DFT results

r²SCAN+U run on monoclinic Ca2Ge3O8 (C2/m) finished: density = 4.68 g/cm³, energy above competing phases = 18 meV/atom
DFT (r²SCAN) run on triclinic AlFeMg2KSi3O12 (P1), start: r²SCAN finished: band gap of the r2SCAN run from which G0W0 starts = 1.81 eV
hybrid DFT (HSE06) run on monoclinic Ga3LaCaS7 (P21) finished: computed band gap = 3.32 eV
r²SCAN, of the electrons alone, at long wavelengths run on monoclinic ZnMg5O6 (C2/m) finished: birefringence = 0.001, refractive index = 1.798
DFT (r2SCAN) run on monoclinic Mn2TlSe4 (P2/m) finished: volume = 25.9 Å³/atom
Boltzmann equation in PBEsol run on tetragonal Hg4TeSe2S (I-42m), temperature: 300 (remark: without scattering by electrons) finished: mean lattice thermal conductivity at 300 K by the Boltzmann equation in PBEsol = 0.78 W/(m K), lattice thermal conductivity in its worst direction at 300 K by the Boltzmann equation in PBEsol = 0.74 W/(m K), ratio of the best direction's lattice thermal conductivity to the worst's at 300 K by the Boltzmann equation in PBEsol = 1.07
DFT (r2SCAN) run on orthorhombic Ti2Ca2SrO7 (Cmc21) finished: strongest infrared line = 174 cm⁻¹, strength of the strongest infrared line = 4693 km/mol per formula unit, strength per volume of all the infrared lines = 131.84 km/mol per Å³, share of the strongest infrared line in the strength of all = 24 %, highest vibration at Γ, without the longitudinal shift = 820 cm⁻¹
DFT (r2SCAN) run on cubic Mo4GaSe4S4 (F-43m) finished: energy of formation = -0.84 eV/atom
r²SCAN, for the best-conducting or the mean polarisation run on hexagonal Zn3Rh2Y (P6/mmm) (remark: above a zero of ε1 at 6.15 eV that is too damped to count) finished: energy of the lowest plasmon for the best-conducting or the mean polarisation = 12.31 eV
DFT (r2SCAN) run on tetragonal Mn2YGe2 (1 1 2) (I4/mmm) finished: work function = 4.18 eV
DFT (r2SCAN) run on tetragonal Nd3Te4 (I4/mmm) finished: share of the positive part of the expansion at 300 K that modes with a negative Grüneisen parameter cancel, by r2SCAN = 5 %, mean linear thermal expansion at 300 K in the full quasi-harmonic approximation by r2SCAN = 11.1 10⁻⁶/K
hybrid DFT (HSE06) run on Ca3Zr2O7 (Cmcm) finished: computed least direct gap = 5.05 eV
r²SCAN+rVV10 run on LiBa2AlGe2 (Ibam) finished: energy of formation = -0.64 eV/atom
DFT (r2SCAN) run on monoclinic Mg2C3 (C2/m) finished: computed least direct gap = 2.64 eV
Boltzmann equation in the hybrid HSE06 run on Magnéli phase V4O7 finished: share of the lattice thermal conductivity that is tunnelling between modes in HSE06 at 300 K = 5.63 %, mean width of the phonons, as a share of their frequency, in HSE06 at 300 K = 1.3 %
AMSET without the carriers' screening of phonons (r²SCAN's bands fitted to HSE06's, with spin-orbit coupling) run on Mg3SbN (Pm-3m) finished: share of polar phonons in the pure crystal's scattering of holes at 900 K = 98 %, ratio of the best axis's peak power factor with holes at 900 K by AMSET to the worst axis's at that doping = 1.0, peak power factor with holes at 900 K by AMSET along the best axis = 12.7 μW/(cm K²), conductivity with 10¹⁹ holes per cm³ at 900 K by AMSET = 31 S/cm, mobility with 10¹⁹ holes per cm³ at 900 K by AMSET = 19 cm²/(V s)
revTPSS run on breithauptite (NiSb) (P63/mmc) finished: shear modulus = 55 GPa, Young's modulus = 145 GPa
r²SCAN, for the best-conducting or the mean polarisation run on Ti2SiC (P63/mmc) (remark: above a zero of ε1 at 1.13 eV that is too damped to count) finished: energy of the lowest plasmon for the best-conducting or the mean polarisation = 17.92 eV
DFT (r2SCAN) run on tetragonal W7Hf (P4/mmm) finished: shear modulus = 129 GPa, Young's modulus = 335 GPa
ensemble Monte Carlo (on r²SCAN's valleys corrected by HSE06) run on stannite GaZn2CuSe4 finished: mean velocity of electrons over their first 50 nm at 100 kV/cm = 3.65 10⁷ cm/s, drift velocity of electrons at 100 kV/cm = 0.72 10⁷ cm/s
Boltzmann equation in r²SCAN+U run on orthorhombic Zn2GeO4 (Imma) finished: share of the lattice thermal conductivity that is tunnelling between modes at 300 K by the Boltzmann equation in r2SCAN+U = 3.81 %, ratio of the best direction's lattice thermal conductivity to the worst's at 300 K by the Boltzmann equation in r2SCAN+U = 1.21, lattice thermal conductivity in its worst direction at 300 K by the Boltzmann equation in r2SCAN+U = 11.30 W/(m K), mean width of the phonons, as a share of their frequency, at 300 K by the Boltzmann equation in r2SCAN+U = 2.04 %, mean lattice thermal conductivity at 300 K by the Boltzmann equation in r2SCAN+U = 12.12 W/(m K), mean lattice thermal conductivity in r2SCAN+U at 300 K in grains of 50 nm = 5.4 W/(m K)
r²SCAN+rVV10 run on InAs finished: volume = 28.1 Å³/atom; vs experiment: volume 27.79 Å³/atom (diffraction)
DFT (r2SCAN) run on tetragonal Ni2LaP2 (I4/mmm) finished: volume = 15.4 Å³/atom; vs experiment: volume 15.47 Å³/atom (diffraction)
r²SCAN+rVV10 run on orthorhombic HAsO2 (Pna21) finished: density = 3.63 g/cm³, energy above competing phases = 17 meV/atom, cohesive energy = 3.97 eV/atom